Simulation summary

Calculations on intermetallic TaAu (space group No. 123) (with the lattice vectors of TaPt) with PBEsol yield a mean density of states in a window of roughly ±0.2 eV centred on EF of 0.692 states/eV per atom, an average Fermi velocity of 6.263 10⁵ m/s, a direction-averaged Drude plasma frequency of 7.370 eV, a free-carrier plasma energy in the ab plane of 8.142 eV, a c-axis Drude plasma frequency of 5.511 eV and a mean ρ0 × λ over crystal directions of 6.780 10⁻¹⁶ Ω m².
With LDA, we obtain for TiWAl (space group Fmm2) a mean density of states in a window of roughly ±0.2 eV centred on EF of 0.848 states/eV per atom.
With AM05, we obtain for intermetallic VNb2W3 (space group No. 123) a mean density of states in a window of roughly ±0.2 eV centred on EF of 0.708 states/eV per atom.
With optB88-vdW, we obtain for VMnAl (space group I4mm) a mean density of states in a window of roughly ±0.2 eV centred on EF of 0.947 states/eV per atom and an average Fermi velocity of 2.249 10⁵ m/s.
Calculations on Ti3MoAl2C2 (space group P3m1) with r2SCAN yield a mean density of states in a window of roughly ±0.2 eV centred on EF of 0.334 states/eV per atom.
With PBEsol, we obtain for ZrNiAl-type LaPdSn (ε = +4.5% along [11-20], all other strain components zero) a mean density of states in a window of roughly ±0.2 eV centred on EF of 0.302 states/eV per atom, a strain energy of 18.48 meV/atom and a uniaxial stress (tension positive) of 5.416 GPa.
With optB88-vdW, we obtain for CaLuSeS (space group No. 160) a mean density of states in a window of roughly ±0.2 eV centred on EF of 0.343 states/eV per atom and an average Fermi velocity of 6.271 10⁵ m/s.
With SG4, we obtain for Ti2PtIrCu2Al2 (space group P-4m2) (remark: doubtful: the average over energy may be far from the value at the Fermi level itself, and can even change the other way) a mean density of states in a window of roughly ±0.2 eV centred on EF of 0.634 states/eV per atom.
With PBEsol, we obtain for intermetallic RhAl3 (space group No. 63) (with the lattice vectors of AgAl3) a mean density of states in a window of roughly ±0.2 eV centred on EF of 0.447 states/eV per atom.
Calculations on FeB-type TiSi (space group No. 62) (+0.5% biaxial strain parallel to (001)) with BEEF-vdW yield a mean density of states in a window of roughly ±0.2 eV centred on EF of 0.315 states/eV per atom, a strain energy of 0.593 meV/atom and a mean in-plane normal stress in the tension-positive convention of 1.574 GPa.
With WC, we obtain for HfTaVSi6 (space group P2) a mean density of states in a window of roughly ±0.2 eV centred on EF of 0.267 states/eV per atom.
With PBEsol+SOC, we obtain for MoWGe2Si2 (space group C2/m) a mean density of states in a window of roughly ±0.2 eV centred on EF of 0.150 states/eV per atom.
Calculations on the titanium tungsten vanadium germanide TiWV2Ge2 (space group No. 99) with r2SCAN yield a mean density of states in a window of roughly ±0.2 eV centred on EF of 0.566 states/eV per atom.
With BEEF-vdW, we obtain for intermetallic Al3Ti3In2 (space group No. 38) (with the lattice vectors of Mg3Ti3In2) a mean density of states in a window of roughly ±0.2 eV centred on EF of 0.810 states/eV per atom, a spin polarization P close to the Fermi level of -6.33 % and a maximum spin magnetic moment on a single atom of 0.317 Bohr magnetons.
Calculations on intermetallic Mo4Al3 (space group No. 191) (with the lattice vectors of Nb4Al3) with PBEsol (remark: doubtful: the average over energy may be far from the value at the Fermi level itself, and can even change the other way) yield a mean density of states in a window of roughly ±0.2 eV centred on EF of 0.711 states/eV per atom.
Calculations on GeSeS (space group P2/m) (on the lattice of SiSeS) with LDA yield a mean density of states in a window of roughly ±0.2 eV centred on EF of 0.202 states/eV per atom.
With WC, we obtain for the lead cadmium tin selenide PbCdSnSe3 (space group No. 156) (with the lattice vectors of PbCdSnS3) a mean density of states in a window of roughly ±0.2 eV centred on EF of 0.029 states/eV per atom.
Calculations on NiAs-type AlAs (space group No. 194) (+2% strain applied along the [0001] axis) with SCAN yield a mean density of states in a window of roughly ±0.2 eV centred on EF of 0.193 states/eV per atom, an average Fermi velocity of 6.589 10⁵ m/s and a uniaxial stress (tension positive) of 2.587 GPa.
With PBEsol, we obtain for L12 TiPt3 (space group No. 221) (external pressure of 12 GPa) a mean density of states in a window of roughly ±0.2 eV centred on EF of 0.417 states/eV per atom and an average Fermi velocity of 2.703 10⁵ m/s.
With r2SCAN, we obtain for intermetallic CoPd3 (space group No. 139) a mean density of states in a window of roughly ±0.2 eV centred on EF of 0.855 states/eV per atom, an average Fermi velocity of 3.399 10⁵ m/s, a spin polarization P close to the Fermi level of -55.32 % and a maximum spin magnetic moment on a single atom of 2.343 Bohr magnetons. In the lab, CoPd3 (alloy, Fm-3m) shows an ordered moment of 2 μB (for Co, neutron diffuse scattering).
With r2SCAN+SOC, we obtain for AlBNAs (space group No. 25) (with the lattice vectors of AlBNP) a mean density of states in a window of roughly ±0.2 eV centred on EF of 0.153 states/eV per atom and an average Fermi velocity of 9.115 10⁵ m/s.
Calculations on intermetallic CaZr2Ir2 (space group No. 139) (+3% biaxial strain parallel to (001)) with HSE06 yield a mean density of states in a window of roughly ±0.2 eV centred on EF of 0.623 states/eV per atom, a strain energy of 19.57 meV/atom and a mean in-plane normal stress in the tension-positive convention of 4.517 GPa.
Calculations on VSe4 (space group P4/mcc) (on the lattice of NbSe4) with r2SCAN yield a mean density of states in a window of roughly ±0.2 eV centred on EF of 0.342 states/eV per atom.
Calculations on the manganese iron silicide MnFe2Si3 (space group No. 65) (with the lattice vectors of MnFe2Ge3) with PBEsol yield a mean density of states in a window of roughly ±0.2 eV centred on EF of 0.621 states/eV per atom, a spin polarization P close to the Fermi level of -53.13 % and a maximum spin magnetic moment on a single atom of 1.779 Bohr magnetons.